Calculated properties

LDA predicts that CaLaAuSi3 [Amm2] (remark: doubtful) has an electronic DOS in a window of about ±0.4 eV centered on the Fermi energy of 0.425 states/eV per atom. GGA-PBEsol predicts that Mn₃Mg₂LiO₈ [R3m, no. 160] has an electronic DOS in a window of about ±0.4 eV centered on the Fermi energy of 0.223 states/eV per atom and a largest local spin magnetic moment μ_spin of 2.493 Bohr magnetons. GGA-PBE gives L21 Ni₂MnSi a cell volume per atom of 12 Å³ per atom. MACE-MPA-0 (machine-learned potential) gives ZnB₄Pb [Pmmm, no. 47] (remark: doubtful: it relaxed to a cell whose proportions differ from the given one's by over 8%) a cell volume per atom of 12 Å³ per atom. Measurements on Mn2CsP2 (I4/mmm) find a = 4.074, c = 14.12 Å (10 K, X-ray powder diffraction). GGA-PBEsol predicts that Mn₂CsP₂ [I4/mmm, no. 139] has a unit-cell parameter a of 3.750 Å, a lattice parameter c of 14.45 Å, a volumetric mass density of 4.981 g/cm3 and an average nearest-neighbor distance of 2.509 Å. GGA-PBE predicts that In3O4Cl [P4/mmm] (on the lattice of Y3O4Cl) (remark: doubtful) has an electronic DOS in a window of about ±0.2 eV centered on the Fermi energy of 0.036 states/eV per atom. In the lab, unstrained Cu2ZnSnS4 (I-4) shows a volume of 20.02 Å³/atom (293 K, diffraction). PET-OMat-S (machine-learned potential) gives kesterite-type copper zinc tin sulfide (+1.6% biaxial strain parallel to (001)) a cell volume per atom of 21 Å³ per atom. r2SCAN+SOC gives copper antimony diselenide [R3̄m, no. 166] a cell volume per atom of 21 Å³ per atom. rev-vdW-DF2 predicts that SnZnS₂ [P6̄m2, no. 187] has an enthalpy of formation of -0.5 eV atom⁻¹. LDA gives chromium disulfide [R3̄m, no. 166] (remark: doubtful: it includes the strain energy of another functional's geometry) an enthalpy of formation of -0.7 eV atom⁻¹. PBE+D3(BJ) predicts that NbW2MoSe8 [P3m1] has an electronic DOS in a window of about ±0.4 eV centered on the Fermi energy of 0.218 states/eV per atom. GGA-PBE gives ordered Sc₀.₇₅Al₀.₂₅N [Cmmm, no. 65] a computed VBM–CBM gap of 0.3 eV. GGA-PBE predicts that GeCTe₄ [C2, no. 5] (under 1 GPa pressure) has a unit-cell parameter a of 12.01 Å, a length of lattice vector b of 6.526 Å, a lattice parameter c of 10.68 Å, a volumetric mass density of 5.090 g/cm3, an average nearest-neighbor distance of 2.332 Å and a shortest Ge–X distance (X in the first shell) of 2.619 Å. Experimentally, CdS (F-43m) has a volume of 24.81 Å³/atom (diffraction). r2SCAN+rVV10 gives zinc-blende CdS [F-43m] a cell volume per atom of 25 Å³ per atom. LDA predicts that AlB₅N₆ [P6̄2m, no. 189] (+3% [11̄00] uniaxial strain) has an electron effective mass m* of 0.94 m_0. GGA-PBE predicts that Ta₂ScYO₈ [C2, no. 5] (remark: doubtful) has an electron effective mass m* of 1.47 m_0. GGA-PBEsol predicts that WZrTe₈ [P422, no. 89] has a volumetric mass density of 7.454 g/cm3, an average nearest-neighbor distance of 2.840 Å, a unit-cell parameter a of 6.481 Å, a lattice parameter c of 6.873 Å and an average distance from the Zr site to its 8 nearest neighbors of 2.944 Å. PET-OMAD-S (machine-learned potential) predicts that CuAg₃Cl₄ [R3̄m, no. 166] (remark: without LO-TO splitting) has a highest optical phonon frequency at Γ of 215 cm-1. GGA-PBE predicts that CoNiCu [P3m1] (-2% uniaxial strain along [1-100]) has a unit-cell parameter a of 2.472 Å, a lattice parameter c of 6.227 Å, a volumetric mass density of 8.995 g/cm3, an average nearest-neighbor distance of 2.462 Å, a shortest Cu–X distance (X in the first shell) of 2.472 Å and a maximum first-shell bond length around copper of 2.571 Å. GGA-PBE gives Pr2Co9Ge3 [C2/c] a cell volume per atom of 14 Å³ per atom. PET-MAD-S 1.6 (machine-learned potential) gives AlInCdO₄ [R3m, no. 160] (under 15 GPa pressure) a cell volume per atom of 11 Å³ per atom. In experiments on unstrained Cs3Bi2Br9 (P-3m1), the volume is 38.79 Å³/atom (diffraction). r²SCAN predicts that cesium bismuth bromide [P3̄m1, no. 164] (+4.5% [11̄00] uniaxial strain) has a cell volume per atom of 41 Å³ per atom. When unstrained TiO2 (P42/mnm) is measured, the volume is 10.38 Å³/atom (diffraction). rigid-ion Morse (force field) gives rutile titania (+0.75% biaxial strain parallel to (100)) a cell volume per atom of 11 Å³ per atom. r²SCAN gives wurtzite aluminum nitride (+1.2% biaxial strain parallel to (0001)) an E_strained − E_unstrained of 4.443 meV atom⁻¹ and an average in-plane stress (tensile positive) of 5.586 GPa.